DFT results

formula  space group  case  method  remark  result  measured
TaW3Mo4  Pmmm, No. 47  +0.75% biaxial strain in the (100) plane  DFT (PBEsol)  without LO-TO splitting  maximum zone-center phonon frequency (no LO-TO splitting) 260 1/cm  -
B2 MnPd  Pm-3m  +1.8% shear strain between [110] and [001]  MACE-MPA-0 (machine-learned potential)  not the ground state; without LO-TO splitting  maximum zone-center phonon frequency (no LO-TO splitting) 193 1/cm  -
AsSBr  P-1, No. 2  -  DD-r2SCANH  -  calculated minimum direct band gap 2.304 eV  -
CuSiO3  R-3  -  WC  -  N(E) within ~0.2 eV of EF 0.537 states/eV per atom; spin polarisation near the Fermi level -99.67 %; maximum spin magnetic moment on a single atom 0.627 μB  -
CdInPTe  R3m  -  evGW0@r2SCAN  -  calculated minimum direct band gap 0.578 eV  -
VAu  P4/nmm, No. 129  at 16 GPa  DFT-LDA  doubtful  V/N 13.8 A^3/atom  -
LiLaTe2  P-3m1, No. 164  -  r2SCAN meta-GGA  -  formation energy per atom -1.59 eV per atom  -
VCr3B2  Fmm2  -  r2SCAN meta-GGA  without LO-TO splitting  maximum zone-center phonon frequency (no LO-TO splitting) 686 1/cm  -
Pd4AuIn  C2/m, No. 12  -  r2SCAN meta-GGA  -  V/N 16.0 A^3/atom  -
SrRhCoAs2  I-4m2, No. 119  -  DFT-LDA  -  N(E) within ~0.4 eV of EF 0.775 states/eV per atom  -
SrNiPtZn2  Cmcm, No. 63  -  r2SCAN+rVV10  -  V/N 18.2 A^3/atom  -
Al3P2As  C222  at 4.5 GPa  r2SCAN0  -  calculated VBM–CBM gap 2.78 eV  -
Mg2La3Zn  Cmmm  -  r2SCAN meta-GGA  -  e-ph coupling constant 0.804; electronic mean free path at T = 300 K 2.022 nm  -
Sr10MgCd  I4/mmm, No. 139  -  MACE-MPA-0 (machine-learned potential)  -  V/N 48.3 A^3/atom  -
Sr2FeO2F2  I4/mmm, No. 139  -3.6% uniaxial strain along [110], other dimensions held  DFT (PBEsol)  doubtful; without LO-TO splitting  maximum zone-center phonon frequency (no LO-TO splitting) 551 1/cm  -
pyrite-type GeO2  -  -  SCAN+rVV10  -  V/N 8.6 A^3/atom  GeO2 (P42/mnm): volume = 9.26 Å³/atom (diffraction)
3R-Lu2CCl2  -  at 4.5 GPa  rVV10  -  lowest Γ-point phonon frequency excluding acoustic modes (imaginary reported as negative) 94.88 1/cm  -
Au2AsPSe8  C2, No. 5  -  vdW-DF2  -  formation energy per atom 0.03 eV per atom  -
CaSnZnSb2  Cmc2_1, No. 36  -  DFT (PBEsol)  doubtful: the k-mesh, or the interpolation on it, may be too coarse  a-axis lattice constant 4.813 angstrom; unit-cell parameter b 16.04 angstrom; c-axis length 6.862 angstrom  -
Pb4Se2STe  Cm, No. 8  -1% uniaxial strain along [001]  HISS+SOC  doubtful: the k-points may have missed a band edge, or a crossing of bands  calculated minimum direct band gap 0.782 eV  -
La2IrNi  R3m, No. 160  -  DFT-LDA  -  calculated VBM–CBM gap 0.00 eV  -
ordered chalcopyrite ZnSnP2  -  +0.8% uniaxial strain along [001]  r2SCAN meta-GGA  -  strain energy Es 0.364 meV atom⁻¹; uniaxial stress (tension positive) 0.646 GPa  -
WCu2Ni  I4/mmm  -  DFT (PBEsol)  -  elastic stiffness constant C13 220.1 GPa; elastic stiffness constant C33 252.2 GPa; elastic stiffness constant C44 149.5 GPa; Poisson's ratio νH in the Hill approximation 0.359; longitudinal wave speed cL in a polycrystal 5.129 km s⁻¹; aggregate shear-wave velocity VS 2.407 km s⁻¹  -
LuAt3  Cmcm  -  r2SCAN+D3(BJ)  -  calculated VBM–CBM gap 2.16 eV  -
MnZrF6  R-3, No. 148  -  TASK  doubtful  average electron effective mass 2.86 m_0  -
LiAg2Si  Fm-3m, No. 225  -  DFT (PBEsol)  -  N(E) within ~0.2 eV of EF 0.237 states/eV per atom; Fermi-surface average of vF 11.12 10⁵ m/s; unscreened plasma energy averaged over polarisation directions 7.274 eV; direction-averaged resistivity scaling figure of merit (ρ0λ) 10.50 10⁻¹⁶ Ω m²  -
BeCd3SeTe3  R3m  -  SevenNet-0 (machine-learned potential)  -  elastic stiffness constant C44 9.21 GPa; Poisson's ratio νH in the Hill approximation 0.406; longitudinal wave speed cL in a polycrystal 3.069 km s⁻¹; aggregate shear-wave velocity VS 1.221 km s⁻¹; elastic Debye temperature θD 130.9 K  -
Pb6CdSTe6  R3m  -  HSE06 hybrid DFT  -  formation energy per atom -0.46 eV per atom  -
Mg2PN3  Cmc21  +1% biaxial strain in the (100) plane  r2SCAN meta-GGA  -  strain energy Es 1.838 meV atom⁻¹; average in-plane stress (tensile positive) 3.007 GPa  -
HfScCu  P4/mmm, No. 123  -  DFT (PBEsol)  -  ρ0λ along c 14.97 10⁻¹⁶ Ω m²; Poisson's ratio νH in the Hill approximation 0.340; longitudinal wave speed cL in a polycrystal 4.117 km s⁻¹; aggregate shear-wave velocity VS 2.028 km s⁻¹; elastic Debye temperature θD 257.2 K  -
Zr5TaAl3C3  Cm, No. 8  -  HSE03  -  calculated VBM–CBM gap 0.00 eV  -
MgZr2Sn  P4/mmm, No. 123  -  DFT (PBEsol)  -  formation energy per atom -0.35 eV per atom  -